Computed values

DFT (r2SCAN) gives La2CoMnO6 (No. 12) a formation energy of -2.8 eV per atom.

Slack's formula on r2SCAN+U's elastic constants gives FeAl2CrO6 (R3) a lattice thermal conductivity at 300 K by Slack's formula of 28.0 W/(m K).

DFT (r2SCAN) predicts that Nb2Mn3Si (No. 194) has a formation energy of -0.3 eV per atom.

hybrid DFT (HSE06) predicts that KTaS3 (Cmc21) has a computed least direct gap of 0.97 eV.

RPBE against the same structure predicts that KAlSi3O8 (No. 143) (compare: structure) has an energy in RPBE above the lower structure in its try's report of 17 meV per atom.

DFT (r2SCAN) predicts that Rb2KTaSe4 (No. 121) has a density of 4.19 g/cm³ and a cohesive energy of 3.87 eV/atom.

hybrid DFT (HSE06) predicts that Bi2InO3I3 (No. 59) has a computed least direct gap of 2.29 eV.

DFT (r2SCAN) predicts that Pd2ZrIn (No. 225) has a volume of 18 Å³ per atom.

r2SCAN+U gives Na2CrCl4 (No. 72) a formation energy of -1.7 eV per atom.

r2SCAN+rVV10 predicts that ThHfTe5 (No. 11) has a volume of 34 Å³ per atom.

r2SCAN+rVV10 predicts that Gd3SiSe2 (Immm) has a volume of 25 Å³ per atom.

DFT (r2SCAN) predicts that K4Ag3O4 (No. 12) has a net magnetic moment of 0.0 μB per atom.

r2SCAN+U+rVV10 gives Co3CrI8 (No. 15) a volume of 32 Å³ per atom.

DFT (r2SCAN) gives CaMnO4 (No. 141) a formation energy of -2.2 eV per atom.

DFT (r2SCAN) gives Cs2Zn3SnSb4 (No. 187) a density of 4.33 g/cm³, an energy above competing phases of 152 meV/atom, a cohesive energy of 2.12 eV/atom and a states at Fermi level of 0.30 per eV per atom.

DFT (r2SCAN) predicts that CsMgAs (P4/nmm) has a density of 4.13 g/cm³, an energy above competing phases of -144 meV/atom and a cohesive energy of 2.59 eV/atom.

DFT (r2SCAN) predicts that BaBeH4 (No. 137) has a net magnetic moment of 0.0 μB per atom.

r2SCAN+rVV10 predicts that anti-Ruddlesden-Popper Ca4Sb2O (No. 139) has a net magnetic moment of 0.0 μB per atom.

r2SCAN+rVV10 predicts that RbLu2F7 (Cmmm) has a volume of 16 Å³ per atom.

r2SCAN+U gives CsOsWO6 (No. 74) a volume of 15 Å³ per atom.

DFT-PBEsol gives Cr3Si-type V3Au a formation energy of -0.1 eV per atom.

r2SCAN+U predicts that Fe3CrO6 (No. 2) has a density of 5.22 g/cm³ and an energy above competing phases of 5 meV/atom.

DFT (r2SCAN) predicts that Cs2AgAlC6 (Amm2) has a formation energy of 0.3 eV per atom.

DFT (r2SCAN) gives K2LiTi3As4 (No. 21) a volume of 25 Å³ per atom.

r2SCAN+U+rVV10 gives KVMoF6 (No. 99) a net magnetic moment of 0.0 μB per atom.

DFT (r2SCAN) gives MgPd2In (Fm-3m) a volume of 17 Å³ per atom.

DFT-PBE predicts that LuPt2B (P6222) has a computed band gap of 0.0 eV.

DFT (r2SCAN) gives Cu2MnAl Heusler alloy a largest atomic moment of 3.73 μB, a magnetisation of 0.86 T, a size of the spin polarisation at Fermi level of 9 % and a lead of parallel spins over the best other order of 95.9 meV per magnetic atom. Measurements on it find an ordered moment of 3.7 μB (for Mn, 77 K, neutron diffraction) and a saturation magnetisation of 0.912 T (0 K).

DFT (r2SCAN) predicts that CsAgF4 (C2/m) has a density of 3.94 g/cm³ and a cohesive energy of 3.06 eV/atom.

DFT (r2SCAN) predicts that Ba2CoSbO6 (No. 123) has a volume of 13 Å³ per atom.

DFT (r2SCAN) predicts that full-Heusler Li2TlBi has a density of 7.75 g/cm³, an energy above competing phases of 12 meV/atom, a cohesive energy of 2.30 eV/atom and a states at Fermi level of 0.00 per eV per atom.

the RPA on formation and cohesion (on PBEsol's orbitals) gives Ba2ZnAs2 (Ibam) a cohesive energy by the RPA of 3.17 eV per atom.